Computed values

hexagonal titanium diselenide in P6_3mc, no. 186, +1.6% biaxial strain in the (0001) plane, other dimensions held / OFR2 / theoretical E_g 0.00 eV [measured: unstrained TiSe2 (P-3m1): band gap = 0.07 eV]
orthorhombic HfSi2GeO8 in Cmm2, no. 35, at 1.5 GPa / DFT (PBEsol) (remark: without LO-TO splitting) / highest optical phonon frequency at Γ 890 1/cm
tetragonal AgCoBa2C in P4/mmm, no. 123 / DFT (r2SCAN) / unit cell dimension a 5.862 angstrom / c 3.631 angstrom / density ρ 6.035 g cm⁻³ / mean nearest-neighbour (NN) spacing 2.588 angstrom / mean nearest-neighbour (NN) distance of carbon for a coordination number of 2 1.816 angstrom
CuCoS2 in P21/m / N12 (remark: doubtful) / electron effective mass 0.44 mₑ
tetragonal CrLu2O6 in I-42m, no. 121 / DFT (PBEsol) / c13 109.5 GPa / c33 222.8 GPa / c44 25.25 GPa / VRH Poisson's ratio 0.370 / longitudinal sound velocity v_l (polycrystalline) 5.213 km s⁻¹ / polycrystalline shear wave velocity 2.369 km s⁻¹
triclinic NbTaLi2O6 in P1, no. 1 / DFT (r2SCAN) / enthalpy of formation -2.82 eV atom⁻¹
monoclinic Bi2RbCsS4 in C2, no. 5, +1.2% shear strain between [100] and [010] / MS1 / theoretical E_g 2.12 eV
GaAl3P2As2 in Pmm2 / DFT (r2SCAN) (remark: without LO-TO splitting) / highest optical phonon frequency at Γ 447 1/cm
orthorhombic GaZn2Ag4 in Cmmm, no. 65 / hybrid DFT (HSE06) / theoretical E_g 0.00 eV
tetragonal Ni2RuY3 in P4/mmm, no. 123 / DFT (PBEsol) / volume 18.7 A^3/atom
Rh2O3(II)-type gallium(III) oxide / DFT (r2SCAN) / volume 9.4 A^3/atom [measured: Ga2O3 (C2/m): volume = 10.44 Å³/atom (273 K, diffraction)]
monoclinic BF2 in P2_1/c, no. 14, at 4 GPa / rVV10 / lowest ω_opt(Γ) (< 0 if imaginary) 26.60 1/cm
tetragonal InCuBaSi2 in I-4m2, no. 119 / hybrid DFT (HSE06) / enthalpy of formation -0.24 eV atom⁻¹
orthorhombic ordered Sc0.5In0.5N in Pmmn, no. 59 / DFT (PBEsol) / hole conductivity effective mass (directional harmonic mean) 0.566 mₑ / shear modulus (VRH average) 114.2 GPa / aggregate Young's modulus Y (VRH) 286.4 GPa / VRH Poisson's ratio 0.254 / longitudinal sound velocity v_l (polycrystalline) 7.252 km s⁻¹
Li2CdSiSe4 in I-42m / PET-OMAD-S (machine-learned potential) / enthalpy of formation -0.80 eV atom⁻¹
hexagonal Ag3Zr in P6_3/mmc, no. 194 / r²SCAN-L / enthalpy of formation 0.08 eV atom⁻¹
2H-silicon carbide in P6_3mc, no. 186, +6.75% shear strain between [11-20] and [1-100] / GFN1-xTB (tight binding) / energy difference ΔE with respect to the unstrained lattice 22.08 meV/atom / shear stress component 9.254 GPa
rhombohedral CsClF2 in R-3m, no. 166 / DFT (PBEsol) / enthalpy of formation -1.76 eV atom⁻¹
tetragonal RhSrSi3 in I4mm, no. 107 / DFT (r2SCAN) / near-Fermi-level density of states (DOS, window half-width ≈ 0.2 eV) 0.354 states/eV per atom / direction-averaged Drude plasma frequency 4.292 eV / basal-plane Drude plasma energy ħω_p 4.154 eV / c-axis unscreened plasma energy 4.555 eV / bulk resistivity × MFP, directional mean 17.56 10⁻¹⁶ Ω m² / bulk resistivity × MFP, basal plane 18.57 10⁻¹⁶ Ω m²
rhombohedral Al7P3As2Sb2 in R3m, no. 160 / hybrid DFT (HSE06) / theoretical E_g 0.79 eV
monoclinic Cd2Mg2Te3S in Pm, no. 6 / DFT (r2SCAN) / volume 34.2 A^3/atom
hexagonal Sc2CS in P6_3/mmc, no. 194 / mBEEF / enthalpy of formation -1.49 eV atom⁻¹
tetragonal Ag2MgGeSe4 in I-4, no. 82, +0.8% uniaxial strain along [100] / r²SCAN+D3(BJ)-ATM / energy difference ΔE with respect to the unstrained lattice 0.129 meV/atom / uniaxial stress σ (positive in tension) 0.206 GPa
orthorhombic Ga2SeTe2 in Imm2, no. 44, +3% biaxial strain in the (001) plane / LC-ωPBE / theoretical E_g (direct) 6.267 eV [measured: unstrained Ga2SeTe2 (defect zincblende, vacancies without long-range order, F-43m): band gap = 1.27 eV (optical transmission and reflectance)]
tetragonal IrNbMo2 in P4_2/mmc, no. 131 / DFT (PBEsol) / c33 492.4 GPa / c44 82.68 GPa / VRH Poisson's ratio 0.320 / longitudinal sound velocity v_l (polycrystalline) 5.847 km s⁻¹ / polycrystalline shear wave velocity 3.009 km s⁻¹ / Debye temperature from elastic constants 401.7 K
tetragonal Au2Mn in I4/mmm, no. 139 / MACE-MPA-0 (machine-learned potential) / volume 17.3 A^3/atom
D022 HfAl3 in I4/mmm / HISS / lowest ω_opt(Γ) (< 0 if imaginary) 137.4 1/cm
orthorhombic WTaNb in Imma, no. 74 / MACE-MPA-0 (machine-learned potential) / volume 18.1 A^3/atom
LiBeP in P63/mmc / DFT (r2SCAN) / density ρ 2.247 g cm⁻³ / mean nearest-neighbour (NN) spacing 2.378 angstrom / unit cell dimension a 3.918 angstrom / c 5.217 angstrom / average distance from the Be site to its 12 nearest neighbors 2.611 angstrom [measured: LiBeP (anti-PbFCl type, P4/nmm): density = 1.98 g/cm³]
tetragonal NbLaPb2O6 in I4/m, no. 87 / hybrid DFT (HSE06) / electron effective mass 0.34 mₑ
RbBrF2 in R-3m, -1.5% biaxial strain in the (0001) plane / r²SCAN+D3(BJ) / volume 26.3 A^3/atom
tetragonal SnAlCuSe4 in I-4, no. 82 / AM05 / lowest ω_opt(Γ) (< 0 if imaginary) 60.15 1/cm